DFT results

Cr2VSe4 (space group C2/m); HSE06 hybrid DFT; calculated E_gap 1.27 eV
schafarzikite (FeSb2O4); r²SCAN+U; calculated E_gap 1.59 eV
BaSrHf2O6 (space group Pmma); HSE06 hybrid DFT; calculated E_gap 5.46 eV
CsBrF2 (space group R-3m); HSE06 hybrid DFT; calculated E_gap 4.80 eV
SrCO3 (space group R32); HSE06 hybrid DFT; calculated E_gap 6.36 eV
CrNi4Cu2Al (space group I4/mmm); DFT (PBE); calculated E_gap 0.00 eV
K3InP2 (space group Ibam); HSE06 hybrid DFT; calculated E_gap 1.55 eV
palmierite-type Ba3Nb2O8 (space group R-3m); DD-r²SCANH with spin-orbit coupling; calculated E_gap 7.53 eV
TlPdF3 (space group P63/mmc); HSE06 hybrid DFT; calculated E_gap 3.78 eV
CaBi2Te4 (space group R-3m); HSE06 with spin-orbit coupling; calculated E_gap 0.13 eV
Li2ZnSi (space group F-43m); DFT (PBE); calculated E_gap 0.15 eV
Na5GaO4 (space group Pmmn); HSE06 hybrid DFT; calculated E_gap 3.92 eV
K2NiF5 (space group Pbam); r²SCAN+U; calculated E_gap 1.47 eV
Li2CrO3 (space group Immm); HSE06 hybrid DFT; calculated E_gap 1.02 eV
RbZn2(BO3)Cl2 (space group R32); r²SCAN+rVV10; calculated E_gap 4.30 eV; vs observed: optical gap = 6.25 eV (UV absorption edge)
alpha-TiNI (space group Pmmn); HSE06 hybrid DFT; calculated E_gap 0.54 eV
LiCaTaS4 (space group I-4); r²SCANh; calculated E_gap 2.51 eV
NaHfTaWO8 (space group I-4); HSE06 hybrid DFT; calculated E_gap 4.71 eV
Cs2TiCl4 (space group Cmcm); HSE06 hybrid DFT; calculated E_gap 2.54 eV
Tm2Lu4S9 (space group P1); HSE06 hybrid DFT (remark: 4f levels left out); calculated E_gap 2.90 eV
KAlSi2S6 (space group P1); HSE06 hybrid DFT; calculated E_gap 4.32 eV
Ca2ZnAs2 (space group Cmc21); HSE06 hybrid DFT; calculated E_gap 1.56 eV
CsGeBi (space group P63mc); r²SCAN+rVV10; calculated E_gap 0.15 eV
InGaTe2 (space group C2/m); DD-r²SCANH with spin-orbit coupling; calculated E_gap 1.11 eV
Li2Ho3F11 (space group P1); HSE06 hybrid DFT (remark: 4f levels left out); calculated E_gap 9.31 eV
MnPtF6 (space group Fm-3m); r2SCAN meta-GGA; calculated E_gap 1.43 eV
2H-MoTe2 (space group P63/mmc), start: r²SCAN; GW (G₀W₀@r²SCAN); calculated E_gap 1.35 eV; vs observed: band gap = 0.83 eV (2H hexagonal)
ordered Cs0.8K0.2Br (space group R-3m); r²SCAN+rVV10; calculated E_gap 5.11 eV
Mn7Ni16Si6 (space group Fm-3m); r²SCAN+rVV10; calculated E_gap 0.00 eV
Sr(OH)2 (space group Pnma); DD-r²SCANH with spin-orbit coupling; calculated E_gap 8.21 eV
ThPtSi (space group P63/mmc); r2SCAN meta-GGA; calculated E_gap 0.00 eV
ScOI (space group Pmmn); HSE06+D3; calculated E_gap 3.19 eV